DFT results

- Zr7Ni6 (R-3m): EAM (force field) incompressibility 123 GPa
- B4NP2Sb (P3m1): DFT (LDA) electronic density of states near the Fermi level (within about 0.2 eV) 0.121 states/eV per atom
- InLuCl6 (C2/c): MACE-MPA-0+D3(BJ) (machine-learned potential) (remark: without LO-TO splitting) highest optical phonon frequency at Γ 274 cm-1
- PdPtNi4Mn2 (Pmmm), +0.75% biaxial strain parallel to (001): DFT-PBEsol total magnetic moment per atom 1.2 μB/atom
- cubic CuZrF6: PBEsol+SOC (remark: doubtful: the average over energy may be far from the value at the Fermi level itself, and can even change the other way) electronic density of states near the Fermi level (within about 0.2 eV) 0.500 states/eV per atom
- MoZr4N4 (I4/m): PET-OMAD-S (machine-learned potential) G_Hill 116.8 GPa, Young's modulus (Voigt–Reuss–Hill average) 297.3 GPa, c11 377.2 GPa, c12 185.1 GPa, c13 87.29 GPa, c33 484.4 GPa
- ordered Ge0.75Si0.25 (C2/m): DFT-r2SCAN hole effective mass (harmonic mean over directions) 0.113 mₑ
- Sn3AlNb2 (Fdd2): PET-MAD-S 1.6 (machine-learned potential) (remark: without LO-TO splitting) highest optical phonon frequency at Γ 284 cm-1
- VBr3 (C2/m): r2SCAN+D3(BJ) maximum spin magnetic moment on a single atom 1.907 μB
- rhombohedral BaBiO3 (R-3): SG4 (remark: doubtful: the cell's symmetry or starting geometry may have kept it from a lower structure) calculated minimum direct band gap 1.267 eV
- Cu4Ni5Co (P4/mmm): DFT-PBEsol unit cell dimension a 2.470 Å, c 17.57 Å, theoretical density 9.402 g/cm3, mean nearest-neighbour (NN) spacing 2.456 Å
- Mo3Nb2Se10 (Cm), P = 3 GPa: r2SCAN+D3(BJ) V/N 20 A^3/atom
- SrNiPb3 (I4mm): PET-OMat-S (machine-learned potential) c44 5.96 GPa, Poisson's ratio (Voigt–Reuss–Hill average) 0.383, longitudinal sound speed in the polycrystalline material 2.582 km/s, transverse sound velocity vt of the polycrystalline aggregate 1.123 km/s, Debye temperature from elastic constants 124.2 K
- NpSi (P2_1/m), +4.5% biaxial strain parallel to (100), zero out-of-plane strain: DFT-HSE06 electronic density of states near the Fermi level (within about 0.4 eV) 0.559 states/eV per atom, maximum spin magnetic moment on a single atom 3.814 μB
- ZrPbS3 (Pm-3m): MACE-MPA-0 (machine-learned potential) V/N 25 A^3/atom; vs experiment: ZrPbS3 (Pnma): volume = 23.63 Å³/atom (diffraction)
- Fr2TeCl6 (Fm-3m), +1.6% biaxial strain parallel to (110): DFT-PBEsol E_onset (α = 10 μm⁻¹) 2.939 eV, reflectance at 589 nm 15.10 %, real part of the complex refractive index at 589 nm 2.271, optical extinction coefficient at a wavelength of 589 nm 0.000, real part of the complex refractive index at 193 nm 1.433, optical extinction coefficient at a wavelength of 193 nm 0.138
- Co2LaB2 (I4/mmm), uniaxial strain ε = -1.5% along [001]: DFT-r2SCAN mean strain normal to the load axis 0.305 %
- Co6SiSb (P4/mmm), uniaxial strain ε = -1.5% along [001]: DFT-r2SCAN total magnetic moment per atom 0.7 μB/atom
- CoLaSb (I4_1md), constrained to the LaCoAs lattice: PBEsol+DMFT largest persistent d-electron local moment in the paramagnet 0.295 μB, largest instantaneous d-shell moment m_inst 1.399 μB, mass enhancement m*/m 1.408
- Sr6N2BiP (Fm-3m): DFT-HSE06 calculated energy gap 1.1 eV
- AgPbSeF (P4/nmm), +2% biaxial strain in the (001) plane, other dimensions held: DFT-r2SCAN hole effective mass (harmonic mean over directions) 0.686 mₑ, energy difference ΔE with respect to the unstrained lattice 6.576 meV atom⁻¹, avg. in-plane stress (+ = tension) 2.729 GPa
- ordered Mg0.75Hg0.25S (P-43m): DFT-HSE06 calculated energy gap 3.0 eV
- Hf2Co2SiGe3 (Amm2): DFT-PBEsol V/N 15 A^3/atom
- Zn7S5SeTe (R3m), uniaxial strain ε = +1% along [0001]: DFT-r2SCAN calculated energy gap 0.6 eV
- Cd6Na3Rb3AsP5 (P31m): PET-OMat-S (machine-learned potential) lowest zone-centre optic mode frequency (negative when imaginary) 37.71 cm-1
- MnTeS2 (R-3m): DFT-HSE06 electronic density of states near the Fermi level (within about 0.2 eV) 0.419 states/eV per atom, spin polarization near the Fermi level 45.18 %, maximum spin magnetic moment on a single atom 3.805 μB
- BiSc (P2_13): PET-OMAD-S (machine-learned potential) E_f -0.7 eV per atom
- Zn3Be2Se2Te3 (R3m): MGGAC CBM effective mass 0.25 mₑ
- Co4VMg3 (R-3m): SevenNet-0 (machine-learned potential) incompressibility 146 GPa
- monoclinic HfO2 (P21/c), -1.5% biaxial strain in the (001) plane: DFT (LDA) CBM effective mass 1.20 mₑ
- TaCo2Si2 (I4/mmm), -2.4% biaxial strain parallel to (100): DFT-r2SCAN c 9.433 Å, theoretical density 9.729 g/cm3, mean nearest-neighbour (NN) spacing 2.286 Å, d_min(Ta–first shell) 2.773 Å, maximum distance from Ta to its first-shell neighbors 3.014 Å, strain along the (100) plane normal 2.088 %
- Sn4Ge5Si5 (R3m), +2% biaxial strain parallel to (0001), zero out-of-plane strain: PET-OMat-S (machine-learned potential) energy difference ΔE with respect to the unstrained lattice 8.448 meV atom⁻¹, avg. in-plane stress (+ = tension) 2.497 GPa